Q: What does r2SCANh give for KCu15Zn8Sn8S32 in No. 81?
A: The volume is 20 Å³/atom.

Experiment gives Ba2Nb2TeO10 (Pbca) a volume of 14.90 Å³/atom (diffraction).
Q: What does r²SCAN give for Ba2Nb2TeO10 in No. 61?
A: The volume is 15 Å³/atom.

Q: What does HSE give for Gd7TiV7SiO32 in No. 42?
A: The volume is 13 Å³/atom.

Q: What does r2SCAN+rVV10 give for CsBeSi3P5 in No. 15?
A: The volume is 21 Å³/atom.

Task: estimate the r²SCAN result for Ca2SnS4 in No. 62.
Answer: volume 27 Å³/atom

Task: estimate the r²SCAN result for Co2HgAs2 in No. 139.
Answer: volume 21 Å³/atom

Task: estimate the r2SCAN+rVV10 result for ordered Sn0.1Ge0.9 in No. 82.
Answer: volume 24 Å³/atom

Task: estimate the r2SCAN+D4 result for Nb2Te in No. 129.
Answer: volume 22 Å³/atom

Q: What does r²SCAN give for Cs2Na in No. 136?
A: The volume is 104 Å³/atom.

Q: What does r²SCAN give for FePd2Au2 in No. 139?
A: The volume is 16 Å³/atom.

Task: estimate the r2SCANh result for Ag15Al8B8Se32Br in P2.
Answer: volume 22 Å³/atom

Q: What does r²SCAN give for Mn2NiSi in No. 216?
A: The volume is 12 Å³/atom.

Task: estimate the r²SCAN result for Hf4Ta3Pb2C6 in No. 164.
Answer: volume 15 Å³/atom

Q: What does r²SCAN give for SrCuRhS3 in No. 162?
A: The volume is 20 Å³/atom.

Task: estimate the GGA-PBEsol result for Hf4Ta2TlB8Bi in No. 44.
Answer: volume 13 Å³/atom

Task: estimate the r²SCAN result for Ba5Sn2O9 in No. 5.
Answer: volume 17 Å³/atom

Task: estimate the r2SCAN+U result for Ni(IO3)2 in No. 143.
Answer: volume 14 Å³/atom

Task: estimate the r²SCAN result for NaLiBa2B12Se2 in C2/m.
Answer: volume 14 Å³/atom

Q: What does r2SCAN+rVV10 give for InGa2AlAs4 in Pmn21?
A: The volume is 24 Å³/atom.

As measured, Ba2CdAs2 (Cmc21) has a volume of 32.18 Å³/atom (150 K, diffraction).
Task: estimate the r²SCAN result for Ba2CdAs2 in No. 72.
Answer: volume 33 Å³/atom

As measured, Na2MoO4 (Fd-3m) has a volume of 13.50 Å³/atom (298 K, diffraction).
Q: What does r2SCANh give for Na2MoO4 in No. 227?
A: The volume is 13 Å³/atom.

Q: What does r²SCAN give for Na2BaCuGaSi3 in No. 31?
A: The volume is 24 Å³/atom.

Task: estimate the r2SCANh result for Ca16AuTi15O48 in No. 1.
Answer: volume 11 Å³/atom

Task: estimate the r2SCAN+rVV10 result for HgAlPSe in Pca21.
Answer: volume 24 Å³/atom